{"compound": "Hg₂ZnSb₂", "space_group": "#156", "method": "TM", "remark": "doubtful: the cell isn't fully relaxed", "average volume per atom [Å^3/atom]": 24.9}
{"compound": "CsCl-type PdIn", "measured": "band gap = 0 eV (B2, a metal, no gap)", "method": "rSCAN", "computed energy band gap [eV]": 0.00}
{"compound": "Co₄CuSn₅", "space_group": "#123", "method": "r²SCAN", "magnetic moment per atom [μ_B/atom]": 0.37}
{"compound": "CsClF₂", "space_group": "#194", "method": "BLYP", "me* [m_e]": 1.48}
{"compound": "Ti₇W₅", "space_group": "#65", "method": "GGA-PBEsol", "DOS within ~0.4 eV of EF [states/eV per atom]": 1.378}
{"compound": "cubic perovskite SrNbO₃", "space_group": "#221", "system": "under biaxial strain of +2% in the (001) plane", "measured": "unstrained SrNbO3 (Pnma): volume = 13.07 Å³/atom (diffraction)", "method": "GGA-PBEsol", "average volume per atom [Å^3/atom]": 13.4}
{"compound": "WNi₄Pd₂Zn", "space_group": "#115", "method": "GGA-PBEsol", "average volume per atom [Å^3/atom]": 12.3}
{"compound": "SnGe3P4", "space_group": "R-3m", "method": "vdW-DF2", "remark": "doubtful: it includes the strain energy of another functional's geometry", "E_f [eV per atom]": 0.12}
{"compound": "NaLuTe2", "space_group": "P63/mmc", "method": "r2SCAN+SOC", "E_f [eV per atom]": -1.47}
{"compound": "Sn₂MgO₃", "space_group": "#31", "method": "r2SCAN+D3(BJ)", "E_f [eV per atom]": -1.71}
{"compound": "ordered In₀.₆Ga₀.₄As₀.₆Sb₀.₄", "space_group": "#119", "method": "WC", "remark": "doubtful: it includes the strain energy of another functional's geometry", "E_f [eV per atom]": -0.16}
{"compound": "YRu3AlP", "space_group": "P-6m2", "method": "PBEsol+DMFT", "long-time d-shell moment in the paramagnet (maximum over sites) [Bohr magnetons]": 0.188, "maximum equal-time d-shell moment [Bohr magnetons]": 1.466, "effective mass enhancement": 1.241}
{"compound": "La₃Zr₃Pd₈", "space_group": "#146", "system": "cell parameters taken from La₃Y₃Pd₈", "method": "HSE", "DOS within ~0.4 eV of EF [states/eV per atom]": 0.533}
{"compound": "SnSeTe", "space_group": "C2/m", "system": "+1% biaxial strain in the (100) plane, other dimensions held", "method": "HSE", "computed energy band gap [eV]": 0.00}
{"compound": "Cs₆OSe₂", "space_group": "#164", "method": "MACE-MPA-0 (machine-learned potential)", "E_f [eV per atom]": -1.03}
{"compound": "Lu₃AlO", "space_group": "#221", "method": "MACE-MPA-0 (machine-learned potential)", "isotropic aggregate VP [km s⁻¹]": 4.033, "polycrystalline shear wave velocity [km s⁻¹]": 2.345, "elastic Debye temperature θD [K]": 283.7}
{"compound": "IrGe", "space_group": "#194", "method": "HSE", "incompressibility [GPa]": 213}
{"compound": "IrSeF", "space_group": "#156", "method": "r2SCAN+rVV10", "remark": "doubtful", "me* [m_e]": 1.62}
{"compound": "YIrGe₂", "space_group": "#63", "system": "P = 9 GPa", "method": "r2SCAN+SOC", "computed energy band gap [eV]": 0.00}
{"compound": "Cu₂MnZrS₄", "space_group": "#42", "method": "GGA-PBEsol", "incompressibility [GPa]": 79}
{"compound": "SrCd4O5", "space_group": "C2/m", "system": "on the lattice of SrCa4O5", "method": "BEEF-vdW", "computed direct gap Eg,dir [eV]": 0.477}
{"compound": "C₁₀H₉BrN₂O", "space_group": "#2", "method": "rVV10", "incompressibility [GPa]": 15}
{"compound": "Pu₂Pt₂In", "space_group": "#127", "method": "GGA-PBEsol", "remark": "not the ground state", "theoretical density [g/cm^3]": 15.33, "average nearest-neighbor distance ⟨dNN⟩ [Å]": 2.853, "unit cell dimension a [Å]": 7.595, "unit-cell parameter c [Å]": 3.730, "In-site bond length averaged over the 4 nearest neighbours [Å]": 2.968}
{"compound": "GaSeBr7", "space_group": "Pc", "system": "+1% uniaxial strain along [100]", "measured": "unstrained GaSeBr7 (Pc): volume = 33.69 Å³/atom (208 K, diffraction)", "method": "rev-vdW-DF2", "average volume per atom [Å^3/atom]": 33.6}
{"compound": "GdPt₃Ge", "space_group": "#99", "system": "cell parameters taken from ScPt₃Ge", "method": "GGA-PBEsol", "magnetic moment per atom [μ_B/atom]": 1.40}
{"compound": "Ir₃Zn₄", "space_group": "#166", "method": "GGA-PBEsol", "frequency of the lowest Γ-point optical mode (negative values denote imaginary frequencies) [cm^-1]": 65.99}
{"compound": "Sc₄CoCu₃", "space_group": "#123", "system": "under biaxial strain of -3.6% in the (001) plane", "method": "DFT-LDA", "average volume per atom [Å^3/atom]": 15.0}
{"compound": "LiAg₂NbSe₄", "space_group": "#111", "method": "PET-OMat-S (machine-learned potential)", "incompressibility [GPa]": 15}
{"compound": "Ti₂ZnGa", "space_group": "#123", "method": "TM", "average volume per atom [Å^3/atom]": 15.1}
{"compound": "V₄MnRu", "space_group": "#123", "system": "sheared by +1.5% between the [100] and [001] axes", "method": "GGA-PBEsol", "computed energy band gap [eV]": 0.00}
{"compound": "iron disilicide", "space_group": "#12", "measured": "FeSi2 (β, Cmce): Debye temperature = 618 K (powder, 300 to 850 K, from temperature dependence of Mössbauer absorption area, Mössbauer f-factor)", "method": "GGA-PBEsol", "polycrystalline shear wave velocity [km s⁻¹]": 4.826, "elastic Debye temperature θD [K]": 696.2}
{"compound": "ordered Ta₀.₅Nb₀.₅Ru₂", "space_group": "#164", "method": "HSE", "computed energy band gap [eV]": 0.00}